- Ga3AlP4 (Amm2): WC theoretical E_g^dir 1.498 eV
- silver vanadium niobium oxide (Ag2VNbO6) (Fm-3m, No. 225): WC theoretical E_g^dir 0.367 eV
- Cd2SSe (P-4m2, No. 115), +1.5% equibiaxial strain in (001): BLYP theoretical E_g^dir 0.716 eV
- cubic SrHfO3 (Pm-3m), at 5 GPa: PBEsol theoretical E_g^dir 3.974 eV [expt.: SrHfO3 (Pnma): band gap = 6.1 eV (film, spectroscopic ellipsometry)]
- potassium mercury bromide (KHgBr3) (R3c, No. 161): HSE06 theoretical E_g^dir 1.075 eV
- perovskite LaScO3: r2SCAN theoretical E_g^dir 4.570 eV [expt.: band gap = 6.0 eV (onset of optical conductivity)]
- chromium sulfide (Cr2S3) (R-3, No. 148), uniaxial [0001] strain of +2.4%: HSE06 theoretical E_g^dir 1.262 eV, largest local spin magnetic moment μ_spin 2.617 μB [expt.: unstrained Cr2S3 (R-3): band gap = 0.98 eV (powder, UV-Vis absorption); unstrained Cr2S3 (β, R-3): ordered moment = 1.72 μB (for Cr, 4.2 K, Cr I site)]
- 2H-SnS2: GW (G0W0 from PBE) theoretical E_g^dir 2.445 eV [expt.: smallest direct gap = 2.88 eV (optical measurement)]
- barium lanthanum niobium oxide (Ba2LaNbO6) (Fm-3m, No. 225): r2SCAN theoretical E_g^dir 3.535 eV
- tetragonal PbTiO3 (P4mm, No. 99), uniaxial [110] strain of +0.75%: PBE theoretical E_g^dir 2.914 eV
- indium gallium aluminum arsenide (InGa2AlAs4) (P-4m2, No. 115): r2SCAN theoretical E_g^dir 0.871 eV
- SiGeC2 (P-6m2, No. 187), -0.75% equibiaxial strain in (10-10): HSE06 theoretical E_g^dir 2.140 eV
- RbSO2F (P2_1/m, No. 11), +1% equibiaxial strain in (001): HSE06@PBE theoretical E_g^dir 5.745 eV
- WO3 (P4/nmm): LDA theoretical E_g^dir 0.471 eV [expt.: WO3 (P21/c): smallest direct gap = 3.5 eV (direct optical gap, photoelectrochemical)]
- Sr4AsNbO8 (C2/m, No. 12): HSE06@PBE theoretical E_g^dir 2.059 eV
- W2S3Te (P3m1, No. 156), ε = +1% along [1-100], all other strain components zero: PBE0@PBE theoretical E_g^dir 2.217 eV